Computed values

| compound | symmetry | case | theory | result | expt. |
|---|---|---|---|---|---|
| double perovskite Ba₂ScNbO₆ | - | at 16 GPa | SCAN+rVV10 | theoretical direct gap Eg,dir 3.407 eV | - |
| InGaAl₂N₄ | P-42m | at 5 GPa | SOGGA11-X | theoretical direct gap Eg,dir 5.248 eV | - |
| CaTlO6Br | P312 | - | HSE06 | theoretical direct gap Eg,dir 2.579 eV | - |
| Pb₂SSe | C2/m | -3% biaxial strain in the (001) plane, other dimensions held | HSE12s | theoretical direct gap Eg,dir 0.432 eV; strain energy per atom 23.64 meV/atom; average in-plane stress (tensile positive) -4.898 GPa | unstrained PbS0.5Se0.5 (alloy, Fm-3m): band gap = 0.33 eV (300 K) |